Formula & Symmetry & Case & experimental value & Method & Atomic volume [Å3/atom] \\
\hline
LiRhAl2 & Cmme & - & LiRhAl2 (Fm-3m): volume 13.35 Å³/atom (diffraction) & DFT-PBEsol & 14 \\
LiPtSb$_2$ & P$\bar{3}$m1 & - & - & DFT (r2SCAN) & 22 \\
La3InO6 & P21/c & - & - & DFT (r2SCAN) & 16 \\
wollastonite (CaSiO$_3$) & P$\bar{1}$ & - & volume 12.18 Å³/atom (diffraction) & DFT (r2SCAN) & 13 \\
AgCu$_2$TaTe$_4$ & P$\bar{4}$2m & - & - & r²SCAN+rVV10 & 28 \\
SrMgCdP$_2$ & P2$_1$/m & - & - & DFT (r2SCAN) & 24 \\
HfZrO4 & P-4m2 & - & - & r²SCAN+rVV10 & 11 \\
RbBa$_4$Nb$_{11}$O$_{22}$ & P4/mmm & - & - & DFT (r2SCAN) & 14 \\
CaAlTaO$_5$ & P2$_1$/c & - & volume 12.47 Å³/atom (170 K, diffraction) & DFT (r2SCAN) & 13 \\
Rb$_4$Hf$_2$B$_7$N$_7$F$_{12}$ & P3 & - & - & DFT (r2SCAN) & 15 \\
ScSbO$_4$ & P2/c & - & - & r²SCAN+rVV10 & 12 \\
Sc3Nb2Si3 & P63/mcm & - & - & DFT-PBEsol & 17 \\
PbP$_2$N$_4$ & Pna2$_1$ & - & - & r²SCAN+rVV10 & 13 \\
TiMoGa$_6$ & Cmmm & - & - & DFT (r2SCAN) & 15 \\
KNa$_2$As & Pmmn & - & - & HSEsol & 29 \\
orthorhombic Y$_2$Mo$_3$O$_{12}$ & Pbcn & - & Y2Mo3O12 (P-421m): volume 16.54 Å³/atom (293 K, diffraction) & DFT (r2SCAN) & 21 \\
Zn$_{15}$PtHf$_{16}$O$_{48}$ & P1 & - & - & hybrid DFT (HSE06) & 12 \\
Ta2NbRe2 & I4/mmm & - & - & DFT (r2SCAN) & 17 \\
CsSr$_3$Zn$_3$Si$_{20}$ & P4$_2$/mmc & - & - & DFT (r2SCAN) & 21 \\
Ba$_2$La$_7$As$_3$Se$_4$S$_2$ & I4/mmm & - & - & DFT (r2SCAN) & 30 \\
Sc12Co2OsSi2Sb & Immm & - & - & DFT (r2SCAN) & 20 \\
GdHg$_{11}$PSe$_4$S$_7$ & Pc & - & - & r²SCAN+rVV10 & 27 \\
PS & P2$_1$/c & - & PS (C2/c): volume 23.57 Å³/atom (diffraction) & r²SCAN+rVV10 & 24 \\
Sr$_2$ScV$_2$O$_9$ & P2$_1$/m & - & - & r²SCAN+U & 14 \\
BiTaSeS2 & Pma2 & - & - & r²SCAN+D4 & 22 \\
ThPaSe$_4$ & P2/m & without spin polarization & - & r²SCAN+D4 & 32 \\
Sr$_3$Nb$_6$Cl$_2$F$_{18}$ & P$\bar{3}$m1 & - & - & DFT (r2SCAN) & 16 \\
Zn$_5$O$_4$F$_2$ & Pmn2$_1$ & - & - & DFT (r2SCAN) & 12 \\
YBe2 & Fd-3m & - & - & DFT (r2SCAN) & 15 \\
Ti$_5$PtZn$_2$ & P$\bar{4}$m2 & - & - & DFT (r2SCAN) & 16 \\
RbSr$_3$Cu$_{11}$FeO$_{16}$ & Cm & - & - & hybrid DFT (HSE06) & 14 \\
Cs$_2$Sc$_3$O$_2$N$_2$ & P$\bar{3}$m1 & - & - & r²SCAN+rVV10 & 31 \\